Ti3Nb3C4 in P-3m1, at 10 gigapascals / DFT-PBEsol / mean atomic volume: 11.9 Å³/atom
SnSiO4 in P-421m, +1.5% (001) biaxial strain / HSE06@PBE / calculated band gap Eg: 3.48 eV
PdTe2 in Pa-3, at 2 GPa / DFT-PBE / lowest q = 0 optical phonon frequency ν_opt (minus sign if imaginary): 37.89 cm-1
Sn2Sb2Te5 in P-1 / DFT-PBE / near-Fermi-level density of states (DOS, window half-width ≈ 0.4 eV): 0.268 states/eV per atom
RhCo4 in R-3m / DFT-PBEsol / near-Fermi-level density of states (DOS, window half-width ≈ 0.2 eV): 1.277 states/eV per atom / spin polarisation of the electronic states near the Fermi level: -40.50 % / largest on-site spin moment: 1.714 μ_B
LiCo2GaO4 in C2/m / DFT-PBEsol / a: 11.00 Å / lattice parameter b: 2.827 Å / c-axis lattice parameter: 5.057 Å / density ρ: 5.699 g/cm3 / average distance from each atom to its closest neighbor: 1.931 Å / lattice angle β of the conventional cell: 106.6 deg
Nb2VRe in P2/m, uniaxially strained by +2% along [010], zero transverse strain / r2SCAN+rVV10 / near-Fermi-level density of states (DOS, window half-width ≈ 0.2 eV): 0.778 states/eV per atom / ⟨vF⟩: 4.852 10⁵ m/s
InGaBSb3 in Imm2 / PET-MAD-S 1.6 (machine-learned potential) / E_f: 0.12 eV per atom
ZrSnS4, nanosheet, uniaxially strained in-plane by +2%, normal to a shortest lattice vector / DFT-PBE / CBM depth below vacuum: 6.31 eV
Cu2PtNiAl4 in P4/mmm / MACE-MPA-0 (machine-learned potential) / E_f: -0.50 eV per atom
octalithium silicate in P63cm / rigid-ion Morse (force field) / mean atomic volume: 9.3 Å³/atom; vs experiment: volume 9.03 Å³/atom (diffraction)
K2MgHgBr6 in P4/mmm, at 4.5 gigapascals / DFT-PBEsol / mean atomic volume: 27.9 Å³/atom
Mg4VN4 in P-43m, +1.2% (110) biaxial strain / LAK / net spin moment: 0.11 μB/atom
NbMo2S3Se3, sheet, +1% biaxial strain in its plane / DFT-PBE / average distance from each atom to its closest neighbor: 2.468 Å / z_max − z_min of the atomic positions: 3.468 Å / minimum first-shell distance around S: 2.403 Å / d_max from S to its first coordination shell: 2.475 Å
HoFe2Ni2Si2 in Pnnm / DFT-PBE / E_f: -0.54 eV per atom
aluminum nitride in P-6m2, initial space group P-6m2 / r2SCAN+rVV10 / E_f: -1.17 eV per atom; vs experiment: AlN (hexagonal, P63mc): formation enthalpy -318.6 kJ/mol, or -1.651 eV/atom
CrPSe4, nanosheet / DFT-PBEsol (remark: doubtful: the gap is so narrow that the bands may be crossed or inverted) / calculated band gap Eg: 0.09 eV
trigonal tellurium, -1.2% uniaxial deformation along [1-100] / DFT-PBEsol / lowest q = 0 optical phonon frequency ν_opt (minus sign if imaginary): 79.30 cm-1
Sr2HfPbO6 in Fm-3m, at 3 gigapascals / DFT-PBEsol / calculated minimum direct band gap: 2.495 eV
W3MoO12 in P4/mmm / DFT-PBEsol / mean atomic volume: 13.8 Å³/atom
Ga6Te2Se3S in Cm / HSE06@PBE / calculated minimum direct band gap: 1.479 eV
YScGaN3 in Cm / DFT-PBE / harmonic mean of the directional hole effective masses: 0.365 m0
SnPtS4 in P-3m1 / PBE0 / calculated band gap Eg: 1.96 eV
cobalt dibromide, nanosheet / DFT-PBEsol (remark: not the ground state) / near-Fermi-level density of states (DOS, window half-width ≈ 0.2 eV): 1.784 states/eV per atom / spin polarisation of the electronic states near the Fermi level: -66.29 % / largest on-site spin moment: 2.279 μ_B